Calculated properties

Calculations on CuFe3O2F6 in P21/c with r2SCAN yield a maximum local spin moment of 4.100 μ_B.

Calculations on a freestanding sheet of PbBrI with PBEsol (remark: doubtful) yield an electron affinity of 4.1 eV.

Calculations on Co2NiCu in Imm2, no. 44 ([100], [010] shear strain component = +2.4%) with r2SCAN yield a magnetic moment per atom of 1.1 Bohr magnetons per atom.

Calculations on AuCuCl2 in P3m1, no. 156 with PBE yield a formation energy per atom of -0.2 eV per atom.

With r2SCAN, we obtain for Sn in Pm-3m, no. 221 a cell volume per atom of 29 A^3/atom. Experiment gives Sn (I41/amd) a volume of 27.06 Å³/atom (298 K, diffraction).

Calculations on La2TiVS6 in Fm-3m, no. 225 with PBEsol yield a cell volume per atom of 20 A^3/atom.

With r2SCAN, we obtain for SrZn2Ge2 in I4/mmm, no. 139 (uniaxial strain ∥ [100]: -1%) a density of electronic states g(E) within roughly 0.2 eV on either side of the Fermi level of 0.183 states/eV per atom, a ΔE vs. the undeformed cell of 0.630 meV atom⁻¹ and a uniaxial stress (+ tensile, − compressive) of -1.023 GPa.

With GFN1-xTB (tight binding), we obtain for ordered W0.75Mo0.25S1.5Se0.5 in Imm2, no. 44 an arithmetic mean of the Voigt and Reuss shear moduli of 35.39 GPa, an E_Hill of 88.35 GPa and a νH of 0.248.

With PBEsol, we obtain for ordered Mg0.5Cd0.5Ag in Fm-3m, no. 225 a cell volume per atom of 18 A^3/atom. Experiment gives it a volume of 18.29 Å³/atom (diffraction).

With PBEsol, we obtain for α-Ti a density of electronic states g(E) within roughly 0.2 eV on either side of the Fermi level of 1.058 states/eV per atom, a free-carrier plasma energy averaged over all directions of 3.940 eV, a Drude ħω_p (ab-plane component) of 3.910 eV, an unscreened plasma frequency along c of 3.998 eV, a mean ρ0 × λ over crystal directions of 11.37 10⁻¹⁶ Ω m² and a resistivity–mean free path product in the basal plane of 12.35 10⁻¹⁶ Ω m². When it is measured, the plasma energy is 2.52 eV (Drude fit by eye to infrared optical constants).

With PBEsol, we obtain for rock-salt TiN in Fm-3m (remark: without LO-TO splitting) an ω_max(Γ) of 536 1/cm.

With WC, we obtain for TiTaSiGe in Pmmm (+2.25% biaxial strain in the (001) plane) a density of electronic states g(E) within roughly 0.2 eV on either side of the Fermi level of 0.491 states/eV per atom.

Calculations on Cd2HgZn3Te6 in P3m1 with PBE+D3(BJ) (remark: doubtful: it includes the strain energy of another functional's geometry) yield a formation energy per atom of -0.4 eV per atom.

Calculations on VNbC2 in P-6 with PBE yield a density of electronic states g(E) within roughly 0.4 eV on either side of the Fermi level of 0.487 states/eV per atom.

Calculations on ZrSn3S8 in C2/m (+1% uniaxial strain along [010]) with MACE-MPA-0+D3(BJ) (machine-learned potential) yield a cell volume per atom of 22 A^3/atom.

Calculations on Mn5Si3-type Zr5Si3 with PET-MAD-S 1.6 (machine-learned potential) yield a formation energy per atom of -0.9 eV per atom. In the lab, it shows a formation enthalpy of -147 kcal/mol (hexagonal).

Calculations on InGa2N2As in P3m1, no. 156 (-3% equibiaxial strain in (11-20)) with PBEsol yield a density of electronic states g(E) within roughly 0.2 eV on either side of the Fermi level of 0.107 states/eV per atom, a ΔE vs. the undeformed cell of 19.86 meV atom⁻¹ and an average of the two in-plane principal stresses (tension taken as positive) of -6.599 GPa.

Calculations on HfZrTaN3 in P3m1 with PBE yield a cell volume per atom of 12 A^3/atom.

With r2SCAN, we obtain for ordered Sn0.375Si0.125Ge0.5 in Cm, no. 8 a cell volume per atom of 27 A^3/atom.

With PBE0, we obtain for PbF2 in Fm-3m, no. 225 a calculated band gap of 6.5 eV. As measured, it has a band gap of 5.0 eV (cubic).

Calculations on a freestanding sheet of MnI2 with HSE06 yield an electron affinity of 3.1 eV.

Calculations on rutile VO2 with r2SCAN yield a K0 of 244 GPa. In experiments on VO2 (monoclinic M1, P21/c), the bulk modulus is 213 GPa (300 K, high-pressure powder XRD).

Calculations on ordered Hg0.5Zn0.5Se0.5Te0.5 in R3m, no. 160 with Stillinger-Weber (force field) (remark: without LO-TO splitting) yield an ω_max(Γ) of 291 1/cm.

With PBEsol, we obtain for InAlO3 in R32, no. 155 (remark: doubtful) a reciprocal of the direction-averaged inverse hole effective mass of 1.692 m_0.

With PBE, we obtain for Mn2NH in R-3m, no. 166 a D_calc of 6.798 g/cm^3, a ⟨dNN⟩ of 1.966 Å, an a-axis length of 2.779 Å, a unit-cell edge length c of 13.69 Å and a ⟨d⟩ from the H site to its 6 NNs of 1.974 Å.

Calculations on NbW2MoSe8 in P-6m2, no. 187 with GFN1-xTB (tight binding) (remark: without LO-TO splitting) yield an ω_max(Γ) of 304 1/cm.

With RPBE, we obtain for C in Fd-3m (remark: without LO-TO splitting) an ω_max(Γ) of 1279 1/cm. In experiments on it, the highest zone-centre phonon is 1332 cm⁻¹ (diamond, single crystal, T2g, Raman).

Calculations on TiIn3N4 in Pm-3m, no. 221 with SCAN yield a density of electronic states g(E) within roughly 0.2 eV on either side of the Fermi level of 0.413 states/eV per atom.

With r2SCAN, we obtain for ordered PbSn2S1.5Se1.5 in P2/m, no. 10 (-1.6% equibiaxial strain in (001)) a calculated band gap of 0.0 eV.

With LDA, we obtain for Y3ScO6 in R3, no. 146 (+0.5% equibiaxial strain in (10-10)) (remark: doubtful) a reciprocal of the direction-averaged inverse hole effective mass of 2.721 m_0.

Calculations on PbCdSeTe in R3m, no. 160 with revTPSS (remark: doubtful: the gap is so narrow that the bands may be inverted) yield an electron band mass of 0.18 m_0.

Calculations on Gd2Fe5B2C2 in C2/m, no. 12 with PBE+U yield a cell volume per atom of 12 A^3/atom.